DFT results

compound & symmetry & system & experiment & functional & remark & result \\
\hline
monoclinic ZrTi2PdSi4 & Pm, No. 6 & - & - & PBEsol & - & lattice parameter along the a axis 5.065 Å; b-axis length 3.715 Å; c-axis lattice parameter 6.486 Å; volumetric mass density 5.526 g/cm^3; average nearest-neighbour interatomic distance 2.494 Å; angle between the a and c axes of the conventional cell 92.41 degrees \\
CdBr2 & - & ultrathin sheet & - & LDA & - & E_vac − E_VBM 7.25 eV \\
Sn & Fm-3m & - & - & PBEsol & - & intraband plasma frequency ω_p (isotropic average) 11.20 eV; directionally averaged resistivity–mean free path product 6.295 10⁻¹⁶ Ω m² \\
defect chalcopyrite CdAl2S4 & I-4, No. 82 & - & volume = 22.82 Å³/atom (diffraction) & SevenNet-0 (machine-learned potential) & - & atomic volume 23.4 Å³ per atom \\
PtPdTe4 & P2/m & - & - & r2SCAN & - & calculated band gap 0.00 eV \\
HfSe2 & - & ultrathin sheet, two layers, parallel, Se over a deeper Se & - & PBE0@PBE & - & E_vac − E_VBM 6.26 eV \\
InSbTe3 & - & sheet & - & PBE+D3 & doubtful & electron affinity 4.26 eV \\
hexagonal Ti4AlGaC2 & P-6m2, No. 187 & 1 + 1 superlattice & - & PET-OMAD-S (machine-learned potential) & - & ΔE_f -0.80 eV/atom \\
tetragonal ordered Mo0.5W0.5Si2 & P4/mmm, No. 123 & 1 + 1 superlattice & - & LAK & - & calculated band gap 0.00 eV \\
Janus SnSSe & P3m1 & - & - & r2SCAN+D3(BJ) & - & G_Hill 21.15 GPa; Young's modulus E in the Hill approximation 52.48 GPa; elastic modulus C11 122.1 GPa; elastic modulus C12 32.74 GPa; elastic modulus C13 11.48 GPa; elastic modulus C33 28.18 GPa \\
K2La2BiSb & Pmm2 & 2 + 2 superlattice & - & MACE-MPA-0 (machine-learned potential) & - & ΔE_f -0.47 eV/atom \\
trigonal AgGaSeTe & P3m1, No. 156 & - & - & PBEsol & - & ΔE_f -0.16 eV/atom \\
hexagonal Ti2PI & P-6m2, No. 187 & - & - & revTPSS & - & mean density of states in a window of roughly ±0.4 eV centred on E_F 0.554 states/eV per atom \\
TaVN2 & Imm2 & - & - & PBEsol & - & mean density of states in a window of roughly ±0.4 eV centred on E_F 0.147 states/eV per atom \\
monoclinic Nb2MoWS2Se6 & Pm, No. 6 & 2 + 2 superlattice & - & r2SCAN+rVV10 & - & volumetric mass density 6.673 g/cm^3; average nearest-neighbour interatomic distance 2.502 Å; lattice parameter along the a axis 5.812 Å; b-axis length 3.359 Å; c-axis lattice parameter 25.58 Å; angle between the a and c axes of the conventional cell 90.00 degrees \\
TaNbSb4 & P2/m & 1 + 1 superlattice & - & LDA & - & mean density of states in a window of roughly ±0.4 eV centred on E_F 0.229 states/eV per atom \\
ordered In0.5Ga0.5S & - & ultrathin sheet, two layers, parallel, S over S & - & PBE+D3(BJ) & doubtful & electron affinity 4.79 eV \\
monoclinic In2AlGaAs4 & Pm, No. 6 & 3 + 3 superlattice & - & PBEsol & - & mean Ga–neighbor distance (4 nearest neighbors) 2.466 Å; mean Al–neighbor distance (4 nearest neighbors) 2.464 Å \\
tetragonal Li2SrTaNbO7 & P4/mmm, No. 123 & 2 + 2 superlattice & - & MACE-MPA-0+D3(BJ) (machine-learned potential) & - & bulk elastic modulus 119 GPa \\
trigonal Nb2TiMoN4 & P-3m1, No. 164 & 2 + 2 superlattice & - & MACE-MPA-0 (machine-learned potential) & - & atomic volume 10.4 Å³ per atom \\
trigonal NbWS2Te2 & P3m1, No. 156 & - & - & PBE & doubtful & mean density of states in a window of roughly ±0.4 eV centred on E_F 0.462 states/eV per atom \\
monoclinic Mg3Sn3S4Se2 & P2/m, No. 10 & 1 + 1 superlattice & - & LDA & doubtful: it includes the strain energy of another functional's geometry & ΔE_f -0.87 eV/atom \\
orthorhombic WTiO4 & Cmmm, No. 65 & - & - & r2SCAN & - & mean density of states in a window of roughly ±0.4 eV centred on E_F 0.553 states/eV per atom \\
monoclinic MgZnPI & Pm, No. 6 & 1 + 1 superlattice & - & SevenNet-l3i5 (machine-learned potential) & - & atomic volume 28.2 Å³ per atom \\